Compound & Space group & System & experimental value & Theory & Remark & Result \\
\hline
WIrTiAl & F-43m & on the lattice of NbIrTiAl & - & HISS & - & near-Fermi-level density of states (DOS, window half-width ≈ 0.2 eV) 0.356 states/eV per atom; degree of spin polarisation around EF -81.12 %; largest on-site spin moment 1.554 μ_B \\
TiNbCuAl5 & P4/mmm & - & - & PBEsol & - & V/N 15.3 Å³ per atom \\
CaYTeSe & R3m & - & - & PBEsol & - & lowest Γ-point phonon frequency excluding acoustic modes (imaginary reported as negative) 123.6 cm^-1; phonon-limited in-plane resistivity ρab at 300 K 30.79 μΩ·cm; c-axis ρe-ph at 300 K 47.99 μΩ·cm; EPC constant λ 0.384; average distance an electron travels between collisions at 300 K 6.036 nm \\
HfPd2 & Fddd & - & - & HSE06 & doubtful: it includes the strain energy of another functional's geometry & ΔEf -0.99 eV/atom \\
Y2SSe2 & Immm & - & - & TASK & - & calculated electronic band gap 2.24 eV \\
Co4N (tetracobalt nitride) & Pm-3m & (001) plane strained biaxially by +2.4% & Co4N (Pm-3m): ordered moment 1.75 μB (film, for Co, 17 K, polarised neutron reflectivity at 0.5 T) & r2SCAN & - & near-Fermi-level density of states (DOS, window half-width ≈ 0.2 eV) 0.932 states/eV per atom; degree of spin polarisation around EF -79.11 %; largest on-site spin moment 2.115 μ_B; strain energy Es 15.67 meV per atom; average in-plane stress (tensile positive) 9.816 GPa \\
Na2CdSnS4 & I-4 & - & - & SCAN+rVV10 & - & V/N 25.8 Å³ per atom \\
Cs3Au2Br & Immm & - & - & PET-OMat-S (machine-learned potential) & - & bulk modulus B0 8 GPa \\